Simulation summary

## zinc-blende InSb (F-43m), +2% biaxial strain in the (001) plane
GGA-PBEsol results
ρ_calc: 5.569 g/cc
average nearest-neighbour interatomic distance: 2.841 Å
shortest In–neighbor distance in the first coordination shell: 2.841 Å
maximum distance from In to its first-shell neighbors: 2.841 Å
out-of-plane strain ε⊥ for the (001) orientation: -2.243 %
experimental value: unstrained InSb (zincblende, F-43m): density = 5774 kg/m³ (300 K)

## ZrAl intermetallic (P4/mmm, no. 123), -0.8% strain applied along the [001] axis
LDA results
density of states within about 0.2 eV of the Fermi energy: 0.747 states/eV per atom
mean magnitude of the group velocity on the Fermi surface: 4.929 10⁵ m/s
energy relative to the unstrained structure: 0.449 meV per atom
uniaxial stress (tension positive): -1.011 GPa

## Ge2Mn3O8 (P21/c)
PBE+U results
atomic volume: 12.4 Å³ per atom

## lutetium phosphate (I41/amd, no. 141), constrained to the LuVO4 lattice
r2SCAN+rVV10 results
calculated lowest direct bandgap: 5.968 eV
experimental value: unstrained LuPO4 (I41/amd): optical gap = 8.6 eV (host exciton creation energy)